DFT results

According to DFT-HSE06, Sr4NI5 [C2/m, no. 12] has a computed band gap of 3.11 eV.
At the r2SCAN+U level, Cs3Fe5O12 [Pm, no. 6] shows an energy of formation of -1.34 eV/atom.
According to DFT-HSE06, Sn2IF3 [P-3m1, no. 164] has an energy of formation of -1.85 eV/atom.
At the r2SCAN+U level, orthorhombic perovskite NaCoF3 shows a volume of 11.7 Å³/atom. When it is measured, the volume is 11.83 Å³/atom (293 K, diffraction).
According to PBE against the same mixture, γ-MoC [P-6m2] (compare: mixture) has an energy in PBE above the mixture of its competing phases of -19 meV per atom.
According to r2SCAN+rVV10, Sr3Co2O5(OH)2 [P-1] has an energy of formation of -2.08 eV/atom.
According to DFT-PBE, BiPO4 [P3121] has an energy of formation of -1.87 eV/atom. As measured, BiPO4 (monoclinic, P21/c) has a formation enthalpy of -1173 kJ/mol.
At the DFT-r2SCAN level, Ce6CoBi2 [P21/c, no. 14] shows a volume of 32.3 Å³/atom.
According to DFT-r2SCAN, zircon-type ScAsO4 [I41/amd, no. 141] has an energy of formation of -2.47 eV/atom.
At the r2SCAN+rVV10 level, SbOCl [P4/nmm, no. 129] shows a density of 5.42 g/cm³ and a cohesive energy of 3.63 eV/atom. Experiment gives SbOCl (P21/c) a density of 4.36 g/cm³ (single crystal, X-ray density from cell, X-ray diffraction).
At the r2SCAN+rVV10 level, ZnCo2S4 [Pmn21, no. 31] shows a largest atomic moment of 2.10 μB, a magnetisation of 0.00 T, a size of the spin polarisation at Fermi level of 0.0 % and a lead of parallel spins over the best other order of -183 meV per magnetic atom.
According to DFT-r2SCAN, NaPbVO4 [P-1, no. 2] has a volume of 14.6 Å³/atom.
At the DFT-r2SCAN level, Ca2Zr3O8 [R-3m, no. 166] shows a computed band gap of 4.29 eV.
At the DFT-PBE level, NaPt2BeB [Fdd2, no. 43] shows a volume of 15.5 Å³/atom.
At the r2SCAN+U level, Ac2CoMnO6 [P-1, no. 2] shows an energy of formation of -2.85 eV/atom.
According to r2SCAN+U, Cr4O11 [C2/m, no. 12] has a density of 2.81 g/cm³ and an energy above competing phases of 74 meV/atom.
At the r2SCAN+U fit to orders level, NaNiF4 [Cmc21, no. 36] (transition: Néel) shows a mean-field Néel temperature by the fit to orders of 279 K, a Curie-Weiss temperature by the fit to orders of -63 K, a magnon bandwidth by the fit to orders of 190 meV and a magnon speed by the fit to orders of 52.3 km/s.
According to DFT-r2SCAN, MgHfN2 [I41/amd] has a density of 8.59 g/cm³ and a cohesive energy of 6.09 eV/atom.
At the DFT-r2SCAN level, TmAgF4 [Cmcm] shows an energy of formation of -3.40 eV/atom.
At the RPBE level, YTaN2 [P63/mmc, no. 194] (compare: mixture) shows a volume in RPBE of 12.38 Å³ per atom and a formation energy in RPBE of -1.244 eV per atom.
At the r2SCAN+D4 level, BiCuSCl2 [Cmcm, no. 63] shows a density of 5.79 g/cm³.
According to DFT-HSE06, BeF2 [P41212, no. 92] has a computed band gap of 10.92 eV.
At the r2SCAN+U level, Sr2Ca2NiO5 [C2/m] shows a volume of 14.1 Å³/atom.
At the DFT-HSE06 level, Pb2CdF6 [P-3m1] shows a computed band gap of 5.04 eV.